Simulation summary

crystal, space group, system, functional, theoretical Eg [eV], experiment
Cu6In3AlGa2O12, "P-31m, #162", -, PBE+U, 0.8, -
alpha-GeTe, R3m, "(11-20) surface, 10.4 Å film", HSE06@PBE, 0.8, "bulk GeTe (R3m): optical gap = 0.8 eV (crystalline, approximate absorption edge, probably Burstein-shifted above the true gap)"
cobalt(II) telluride, "P63/mmc, #194", "(10-10) surface plane, 6.7 Å film", DFT (PBE), 0.0, -
ordered AlP0.2As0.6Sb0.2, "Imm2, #44", "(0 1 0) surface plane, 6.1 Å film", HSE06 hybrid DFT, 0.4, -
4H-tin(IV) sulfide, "P63mc, #186", "2D sheet, 3 layers", HSE06@PBE, 2.1, "bulk SnS2 (4-layer polytype, P63mc): band gap = 2.22 eV (optical absorption)"
Cd2ZnTe3, "Cmc21, #36", -, HSE06@PBE, 1.6, -
gamma-Y2Si2O7, P21/c, "(010) surface, 5.4 Å film", HSE06@PBE, 5.4, -
WSSe, "R3m, #160", -, RPBE, 0.9, "WSSe (R3m): optical gap = 1.77 eV (film, 1 layer, 295 K, micro-photoluminescence peak)"